Simulation summary

## (010)-oriented monoclinic Pb₃Se₂Te surface (C2/m), film thickness 13.4 Å
r2SCAN meta-GGA results
conduction band minimum below the vacuum level: 3.93 eV

## rhombohedral ordered GaP₀.₅Sb₀.₅ (R3m)
GGA-PBE results
a-axis length: 4.146 Å
length of lattice vector c: 20.39 Å

## tetragonal ThOs₂Si₂ (I4/mmm), Co-on-Os substitution, 1 of 10 replaced
r2SCAN+rVV10 results
mean density of states in a window of roughly ±0.4 eV centred on EF: 0.429 states/eV per atom

## orthorhombic Pd₃PtSiGe₃ (Imm2)
r2SCAN meta-GGA results
E_f: -0.39 eV/atom

## (112̄0)-oriented hexagonal ZrWC₂ surface (P6̄m2), film thickness 4.6 Å
r2SCAN+SOC results
remark: doubtful: it includes the strain energy of another functional's geometry
surface energy: 3.30 J/m2

## monoclinic ordered Ge₀.₅Si₀.₅O₂ (P2₁), neutral Si vacancy, 24-atom host supercell
HSE06@PBE results
calculated E_LUMO − E_HOMO: 2.415 eV
net spin magnetisation per cell: 4 μ_B
maximum site-projected spin moment: 0.588 μ_B

## rhombohedral GaSbSe₂Te (R3m), two-dimensional crystal, thickness 1 layer
PBE+D3(BJ) results
remark: doubtful
conduction band minimum below the vacuum level: 5.15 eV

## (110)-oriented zinc-blende CdTe surface (F4̄3m), film thickness 16.1 Å
GGA-PBEsol results
ionization energy: 5.24 eV
observed: ionisation energy 5.78 eV ((110) face)

## monoclinic Mn₃Cu₂AuSn₂ (Pm)
GGA-PBE results
average nearest-neighbor distance around Cu (CN = 12): 2.812 Å
average nearest-neighbor distance around Au (CN = 12): 2.833 Å

## monoclinic Sc₄In₂Al₃GaN₁₀ (Cm)
GGA-PBEsol results
average nearest-neighbor distance around Al (CN = 6): 2.102 Å
average nearest-neighbor distance around Ga (CN = 6): 2.139 Å

## monoclinic BaGaGeH (Cm), (112̄0) biaxial strain, ε∥ = +4.5%
optB86b-vdW results
remark: doubtful: the k-points may have missed a band edge, or a crossing of bands
calculated E_LUMO − E_HOMO: 0.019 eV

## monoclinic ordered Hf₀.₆Zr₀.₄N (C2/m), neutral native N interstitial, 30-atom simulation cell, with respect to the elemental phases
MACE-MPA-0 (machine-learned potential) results
ΔEf: 2.77 eV

## (010)-oriented monoclinic W₃Ge₂Si₄ surface (C2/m), film thickness 6.9 Å
PET-MAD-S 1.6 (machine-learned potential) results
surface energy: 2.00 J/m2

## (100)-oriented tetragonal PdAu surface (P4/nmm), film thickness 5.7 Å
revPBE results
mean density of states in a window of roughly ±0.2 eV centred on EF: 1.175 states/eV per atom

## (100)-oriented tetragonal LiFeP surface (P4/nmm), film thickness 9.1 Å
GGA-PBEsol results
remark: doubtful
average nearest-neighbor distance: 2.313 Å
film thickness measured between the outermost atomic centers: 7.345 Å
minimum distance between any two atoms: 2.130 Å

## (110)-oriented alpha-Sn surface, 4.7 Å film with H-terminated surfaces
GGA-PBE results
calculated minimum direct band gap: 1.353 eV
observed: bulk Sn (α (gray tin), Fd-3m): band gap 0.0 eV (zero-gap)

## Y2O3 (R-3c)
GGA-PBE results
E_f: -3.55 eV/atom
observed: Y2O3 (C): formation enthalpy -1905.3 kJ/mol, or -3.9494 eV/atom (298 K)

## CdI2-type H₂ZnO₂, two-dimensional crystal, 3-layer slab
HSE06@PBE results
calculated minimum direct band gap: 4.295 eV

## Al6C3SeS2, (10-10) film, about 10 Å thick ({11-20} on the underlying hexagonal axes)
SCAN results
ionization energy: 4.93 eV

## HfGe2N4 (Fd-3m)
BLYP results
CBM effective mass: 0.70 m_e

## (112̄0)-oriented trigonal ZnSiN₂ surface (P3m1), film thickness 4.6 Å
RPBE results
conduction band minimum below the vacuum level: 4.15 eV

## (010)-oriented orthorhombic Ga₂InP₂As surface (Imm2), film thickness 12.0 Å
DFT-LDA results
conduction band minimum below the vacuum level: 4.59 eV

## orthorhombic TiNiGe₂ (Pmn2₁)
r2SCAN+rVV10 results
calculated band gap Eg: 0.00 eV

## Mg5Zn2O7 (C2/m), neutral Mg vacancy (site 3 of 3), 42-atom cell, from the pure elements
PBE+D4 results
remark: doubtful: it includes the strain energy of another functional's geometry
ΔEf: 7.22 eV